compound & space group & case & theory & theoretical VBM–CBM gap [eV] & experiment \\
\hline
graphite (C) & P63/mmc & +1.2% shear strain between [11-20] and [0001] & HSE03 & 0.0 & unstrained C (graphite, P63/mmc): band gap 0.0 eV (0 K) \\
CuPS3 & P4_2/mnm & - & HSE06 hybrid DFT & 2.3 & band gap 2.2 eV (298 K, UV-vis diffuse reflectance) \\
InBiO4 & Cmmm & under biaxial strain of +1.5% in the (001) plane, other dimensions fixed & DFT (PBEsol) & 0.0 & - \\
In7PSb6 & I-4m2 & - & HSEsol & 0.2 & - \\
NaCl2 & I4/mmm & - & mBEEF & 3.4 & - \\
In6P2As3Sb & Pmm2 & - & r2SCAN meta-GGA & 0.0 & - \\
CaMnF6 & R-3 & +1.5% (0001) biaxial strain & HISS & 6.8 & - \\
Sr4ZrPb3O12 & P-1 & +1.6% biaxial strain in the (010) plane & HISS & 2.6 & - \\